Simulation summary

Be zeolitic imidazolate framework (position 2: Br, positions 4 and 5: Cl) by PBE perturbation theory with r2SCAN-D4 force constants => static permittivity 2.73
Sr3SbBO3 (P63/mmc) by r2SCAN => hole mass in the lightest direction 3.08 mₑ, hole mass in the heaviest direction 4.90 mₑ, density-of-states mass of the holes 6.86 mₑ, holes' distance to the next band at their edge 0.00 eV, holes' least distance to the next band, among the states near their edge 0.00 eV, distance from the holes' edge to the other spin's 0.00 eV
α-Hg3S2Cl2 (I213) by HSE06 => computed least direct gap 3.15 eV; vs lab value: optical gap 3.2 eV
Rh/Ir(111) under +1% strain by RPBE with the computational hydrogen electrode => overpotential of oxygen reduction 1.16 V, overpotential of hydrogen evolution 0.30 V
(131) Nb3B3C surface (Cmcm) by r2SCAN => surface energy 2.3 J/m2
Si: silicon with 1 As and 1 B added, and 3 Si removed, structure 632e16 by our DFT code (PBEsol) => energy from the start -0.12 eV
La2CuGaSi (Cmcm) by PBEsol => formation energy -0.6 eV/atom
GaAs:Zn (N_Zn = 10^19.15 cm⁻³, T_growth = 950 °C, anion share = 0.5) by VASP (PBEsol with hybrid band edges) (remark: in holes, at the solubility limit) => log10 of the doping limit per cm³ 20.10
K2CdThO4 (P2/m) by r2SCAN => formation energy -2.4 eV/atom
alpha-Cs2MoO4 (Pnma) by r2SCAN => volume 23 Å³/atom; vs lab value: volume 23.15 Å³/atom (diffraction)
ThU3Re8 (Cm) by r2SCAN (remark: the magnetic order is undecided) => net magnetic moment 0.4 μB/atom
(101) marcasite-type ruthenium diphosphide surface (Pnnm) by RPBE => adsorption energy of H by RPBE -0.46 eV, adsorption energy of CH3 by RPBE 0.11 eV, adsorption energy of H less that of CH3 by RPBE -0.57 eV
InAsO4·H2O (P-1) by DD-r2SCANH with spin-orbit coupling => excess of the least direct gap over the band gap by DD-r2SCANH 0.09 eV
CaScPd2 (Fm-3m), (110) surface by PBE => surface energy 0.8 J/m2
Sc2MgZrAs4 (R3m) by r2SCAN => volume 21 Å³/atom
GaSb:Be (N_Be = 10^18.95 cm⁻³, T_growth = 600 °C, anion share = 0.5) by VASP (PBEsol with hybrid band edges) => log10 of the holes per cm³ 18.96, acceptor level 0.0101 eV, log10 of the compensating charge per cm³ 15.09, supersaturation -0.301 eV
substitutional carbon complex at sites B(-1,-1), B(0,0), B(1,0), N(-1,-1), N(1,-1) and N(1,0) in hexagonal boron nitride by r2SCAN Berry phase and orbital centroids => Stark dipole 16.5 D
lithium-doped SnO with a dopant concentration of 10^20.1 cm⁻³, annealed at 275 °C after growth at 400 °C, an anion share of 1 and a hydrogen partial pressure of 10^−2.5 bar by VASP (PBEsol with hybrid band edges) (remark: hydrogen from H2 or its compound with the anion, whichever gives it the lower chemical potential; in holes, at the solubility limit) => log10 of the doping limit per cm³ 18.41
20 µm of 2H-AlGaN2, doped to 2.4e16 cm⁻³ by PBEsol => energy above the binaries 7.9 meV per atom
W12HgC11 (P-6m2) by r2SCAN => volume 11 Å³/atom
LaPdTl (P-62m), (11-21) surface by RPBE => adsorption energy of H by RPBE -0.36 eV
(211) LuPt surface (Pm-3m) by PBE => surface energy 1.2 J/m2
LaRh (P63/mmc) by r2SCAN => volume 25 Å³/atom
Na2Zn2O3 (P21/c) by r2SCAN => density 4.20 g/cm³, energy above competing phases 6 meV/atom, cohesive energy 3.52 eV/atom